Formula	Symmetry	Method	Volume per atom [Å^3/atom]	expt.
GaPdIrTi	#119	r²SCAN	14.5	-
Ir$_{4}$Co	#87	r²SCAN	13.7	-
YSc3O	P21/c	r²SCAN	20.7	-
Ni14CuAs	Amm2	r²SCAN	10.8	-
Rb$_{6}$PF$_{12}$	#148	r²SCAN	23.6	-
Sc2CoIn	P4/mmm	r²SCAN	19.1	-
In$_{5}$CoYb	#123	r²SCAN	22.0	volume 22.07 Å³/atom (diffraction)
(NH4)2CrCl5·H2O	Pnma	r2SCAN+U+rVV10	11.9	-
VNiNa$_{2}$F$_{7}$	#74	r2SCAN+U	12.5	-
Cu$_{2}$Pd$_{2}$Ce$_{2}$LaSi$_{4}$	#71	r²SCAN	19.5	-
AcH$_{2}$I$_{3}$	#12	r2SCAN+rVV10	38.2	-
HgICl2	P-1	r2SCAN+rVV10	35.8	-
MgAl	I41/a	r²SCAN	20.1	-
Ni$_{4}$Hf$_{2}$ScSi$_{4}$	#71	r²SCAN	14.0	-
UCeLi$_{2}$F$_{8}$	#82	r2SCAN+U	13.5	-
AuIr2Te4	#227	r2SCAN+rVV10	25.1	-
ScCo4Sn2Ge4	I-42m	r²SCAN	15.9	-
In$_{3}$RhTi$_{12}$	#123	r²SCAN	17.9	-
IrY$_{7}$Se$_{5}$	#36	r2SCAN+rVV10	24.6	-
ordered Zr$_{0.25}$Ti$_{0.75}$V$_{2}$	#8	r²SCAN	15.5	-
Al$_{2}$ZnLa$_{3}$	#123	r²SCAN	27.3	-
RbRaNbS4	P21/m	r2SCAN+rVV10	31.4	-
Cd$_{4}$Pd$_{13}$Ce$_{6}$	#229	r²SCAN	20.6	-
LaIrSb	Pnma	r²SCAN	23.4	-
AuMgYb	#62	r²SCAN	22.7	volume 23.21 Å³/atom (diffraction)
Bi$_{2}$Fr$_{2}$O$_{5}$	#1	r²SCAN	23.9	-
AuPd$_{2}$Y$_{3}$	#65	r²SCAN	22.0	-
C17H9ClO3	P-1	r2SCAN+rVV10	10.7	-
PtIr$_{2}$V	#40	r²SCAN	14.0	-
AlYGe$_{2}$	#139	r²SCAN	20.2	-
Pd$_{2}$ZrY	#123	r²SCAN	20.2	-
CuLaPCl	#166	r2SCAN+rVV10	22.7	-